Computed values

1. LuYO3 (R-3): r2SCAN+U E_form -3.91 eV/atom
2. HgCr2O4 (Fd-3m): PBE0 calculated minimum direct band gap 3.84 eV, ρ 7.52 g/cc; vs experimental value: density = 7540 kg/m³ (cubic F)
3. MoSbTe2 (P-3m1): r2SCAN+D4 calculated energy gap 0.00 eV
4. calcite-type gallium borate (R-3c): DFT (r2SCAN) bulk modulus K 215 GPa
5. CuGaI4 (I-4): DFT (PBE) ρ 4.28 g/cc, energy relative to competing phases -30 meV/atom, cohesive energy (E_coh) 2.31 eV/atom
6. Ra4Bi2O (I4/mmm): hybrid DFT (HSE06) magnetic moment 0.00 μB per atom
7. Gd3MnCl (P3m1): DFT (PBE) volume 28.5 Å3/atom
8. zinc-blende magnesium selenide: r2SCAN+rVV10 bulk modulus K 51 GPa; vs experimental value: MgSe (Fm-3m): bulk modulus = 62.8 GPa (powder, energy-dispersive X-ray diffraction under pressure)